Calculated properties

According to r2SCAN meta-GGA, hexagonal LaZnSi (P-6m2) (+3% (0001) biaxial strain, out-of-plane dimension fixed) has a minimum optical phonon frequency ω_min at the Γ point (imaginary modes negative) of 101.1 cm⁻¹.
At the DFT (PBEsol) level, indium orthovanadate-V (remark: without LO-TO splitting) shows a highest Γ-point phonon frequency of 805 cm⁻¹. Experimentally, InVO4 (Cmcm) has a highest zone-centre phonon of 918 cm⁻¹ (Raman).
According to r2SCAN meta-GGA, orthorhombic CuZn₂Al (Pmm2) has an atomic volume of 13.6 A^3/atom.
At the HSE06 hybrid DFT level, MnP-type platinum monosilicide shows an average DOS within approximately ±0.2 eV of the Fermi level of 0.169 states/eV per atom.
At the MEAM (force field) level, orthorhombic Co₄Ni (Immm) (biaxial ε∥ = +1.2%, (100) plane) shows a strain energy Es of 3.379 meV/atom and a ⟨σ∥⟩ (tension positive) of 4.047 GPa.
According to PET-MAD-S 1.6 (machine-learned potential), hexagonal TaNb₄N₅ (P-6m2) has a ΔHf of -1.37 eV atom⁻¹.
According to r2SCAN meta-GGA, trigonal Hf₃TiP₄ (P3m1) has an atomic volume of 17.4 A^3/atom.
At the MS1 level, rhombohedral CrNiO₃ (R-3) shows a largest local spin magnetic moment μ_spin of 1.782 Bohr magnetons.